Calculated properties

| compound | space group | theory | volume per atom [Å3/atom] | experiment |
|---|---|---|---|---|
| Ti$_7$Ga | Fm$\bar{3}$m, no. 225 | DFT (r2SCAN) | 16.9 | - |
| Pd$_3$Sn$_2$S$_2$ | R$\bar{3}$m, no. 166 | r2SCAN+rVV10 | 19.1 | - |
| Y₂ZrGeSe₆ | P2₁/c | HSE06+D3 | 22.9 | - |
| MnFeF$_5$ | P2$_1$/c, no. 14 | hybrid DFT (HSE06) | 13.3 | - |
| La$_4$Sb$_3$ | I$\bar{4}$3d, no. 220 | r2SCAN+rVV10 | 32.4 | volume 31.89 Å³/atom (diffraction) |
| Ba3GaTiN4 | Pnna | DFT (r2SCAN) | 18.6 | - |
| WAl$_2$As$_4$ | Pmn2$_1$, no. 31 | r2SCAN+rVV10 | 21.2 | - |
| Ag$_3$ZnO$_2$ | P$\bar{4}$m2, no. 115 | DFT (r2SCAN) | 14.6 | - |